In the lab, AlAs (F-43m) shows a formation enthalpy of -120 kJ/mol, or -0.61 eV/atom (298 K, thermochemical tables). Calculations on tetragonal AlAs (aluminium arsenide) [P4_2/mnm] with r2SCAN+D4 yield a heat of formation of -0.5 eV atom⁻¹. Calculations on Ag2ScAlO4 [P2/c] (2 + 2 superlattice) with MACE-MPA-0 (machine-learned potential) yield a Hill shear modulus of 59.11 GPa, a polycrystalline Young's modulus (Hill) of 155.1 GPa, a Poisson's ratio ν_H in the Hill approximation of 0.312, a polycrystalline longitudinal sound velocity of 6.162 km s⁻¹, a polycrystalline transverse sound velocity of 3.219 km s⁻¹ and a Debye characteristic temperature from elastic data of 458.4 K. Calculations on TiPdNiAl [F-43m] with MACE-MPA-0 (machine-learned potential) yield a heat of formation of -0.7 eV atom⁻¹. With DFT-LDA, we obtain for tetragonal Ca2SnPbAsP [P4mm] (m/n superlattice, m = 1, n = 1) an elastic constant C33 of 99.84 GPa, an elastic constant C44 of 23.00 GPa, a Poisson's ratio ν_H in the Hill approximation of 0.256, a polycrystalline longitudinal sound velocity of 3.983 km s⁻¹, a polycrystalline transverse sound velocity of 2.280 km s⁻¹ and a Debye characteristic temperature from elastic data of 256.4 K. With MACE-MPA-0 (machine-learned potential), we obtain for monoclinic La2Rh2Pd2BiSbAs2 [P2_1/m] (m/n superlattice, m = 2, n = 2) an incompressibility of 97 GPa. With r2SCAN+D3(BJ)-ATM, we obtain for hexagonal TiMgGa [P6_3/mmc] a heat of formation of -0.2 eV atom⁻¹. With DFT (PBEsol), we obtain for Pt2Pd2Fe3Co3 [Pmm2] (1 + 1 superlattice) a net spin moment of 1.5 μB per atom. With DFT-LDA, we obtain for a nanosheet of VSe2H (parallel bilayer, Se-on-Se stacking) a valence band maximum below the vacuum level of 5.9 eV. Calculations on Cu6InSn [P-3m1] (2 + 2 superlattice) with SCAN+rVV10 (remark: doubtful: it includes the strain energy of another functional's geometry) yield a heat of formation of 0.0 eV atom⁻¹. Calculations on tetragonal Fe2Pt3Co [P4/mmm] with r2SCAN+rVV10 yield a density of states within about 0.4 eV of the Fermi energy of 0.663 states/eV per atom, a degree of spin polarisation around E_F of -56.42 % and a maximum site-projected spin moment of 3.278 Bohr magnetons. As measured, GaP (zincblende, F-43m) has an electron mass of 0.35 m_e. Calculations on GaP [P42/mnm] with r2SCAN meta-GGA yield an electron effective mass m* of 0.27 mₑ. Calculations on trigonal Ag4PtAu [P-3m1] (m/n superlattice, m = 3, n = 3) with DFT (PBEsol) yield a cell volume per atom of 16 A^3/atom. When PdAl (phase not stated) is measured, the formation enthalpy is -180 kJ/mol, or -0.95 eV/atom. Calculations on B2 PdAl [Pm-3m] with TM yield a heat of formation of -0.8 eV atom⁻¹. With PET-OMat-S (machine-learned potential), we obtain for Ti2Pb [Cmcm] a heat of formation of 0.0 eV atom⁻¹. Calculations on tetragonal CaCo2SiGe [I4mm] with SevenNet-l3i5 (machine-learned potential) yield a Hill shear modulus of 46.92 GPa, a polycrystalline Young's modulus (Hill) of 121.8 GPa, an elastic constant C11 of 166.5 GPa, an elastic constant C12 of 64.30 GPa, an elastic constant C13 of 77.47 GPa and an elastic constant C33 of 134.7 GPa. Calculations on MgZr2 [R-3m] with LAK (remark: doubtful: it includes the strain energy of another functional's geometry) yield a heat of formation of 0.0 eV atom⁻¹. Calculations on hexagonal ReWTe4 [P-6m2] (m/n superlattice, m = 1, n = 1) with r2SCAN+rVV10 yield a calculated band gap E_g of 0.0 eV. Calculations on cubic WRu2In [Fm-3m] with r2SCAN meta-GGA yield a density of states within about 0.4 eV of the Fermi energy of 1.174 states/eV per atom. Calculations on monoclinic RhCo4 [C2/m] with PET-OMat-S (machine-learned potential) yield a heat of formation of 0.0 eV atom⁻¹. With PET-OMat-S (machine-learned potential), we obtain for monoclinic Cs2NiRhS4 [P2/m] (m/n superlattice, m = 1, n = 1) a cell volume per atom of 23 A^3/atom. With HSE06+D3, we obtain for rhombohedral TiPt2Se6 [R-3] an a-axis lattice constant of 6.247 Å, a lattice constant c of 17.74 Å, a crystallographic density D_x of 7.575 g/cm³, an average distance from each atom to its closest neighbor of 2.509 Å and an average distance between Se and its 3 nearest neighbours of 2.520 Å. Calculations on orthorhombic NbPd2 [Immm] with r2SCAN meta-GGA yield an a-axis lattice constant of 2.827 Å, a lattice constant b of 3.931 Å, a lattice constant c of 8.422 Å, a crystallographic density D_x of 10.85 g/cm³, an average distance from each atom to its closest neighbor of 2.797 Å and an average distance between Pd and its 12 nearest neighbours of 2.805 Å. With rMS-RPBEl, we obtain for orthorhombic NbVC2 [Pmmm] (m/n superlattice, m = 3, n = 3) a density of states within about 0.4 eV of the Fermi energy of 0.485 states/eV per atom. Calculations on Ir3Ge2 [P-3m1] with RPA@r2SCAN yield a heat of formation of -0.1 eV atom⁻¹. With WC, we obtain for rhombohedral Sc2GeTe [R-3m] a density of states within about 0.4 eV of the Fermi energy of 0.237 states/eV per atom. With r2SCAN+rVV10, we obtain for a sheet of MnSeTe (two layers, parallel, Se over Mn) (remark: doubtful) an E_vac − E_F of 4.8 eV. Calculations on tetragonal Y2RuZnC [P4/mmm] with MACE-MPA-0 (machine-learned potential) yield a heat of formation of -0.4 eV atom⁻¹. Calculations on tetragonal ordered CaSnAs0.5P0.5 [P4mm] with HSE06 hybrid DFT yield a calculated band gap E_g of 0.0 eV. Calculations on ZrTiSeTe3 [Pm] with HSE06+D3(BJ) yield a calculated band gap E_g of 0.0 eV. With r2SCAN meta-GGA, we obtain for orthorhombic Ti4InPb [Amm2] (m/n superlattice, m = 1, n = 1) a heat of formation of -0.2 eV atom⁻¹. Calculations on alpha-VIr with HSE06 hybrid DFT yield a density of states within about 0.4 eV of the Fermi energy of 0.187 states/eV per atom. Calculations on rhombohedral Rh2PtTi4 [R-3m] with HSE06 hybrid DFT yield a calculated band gap E_g of 0.0 eV.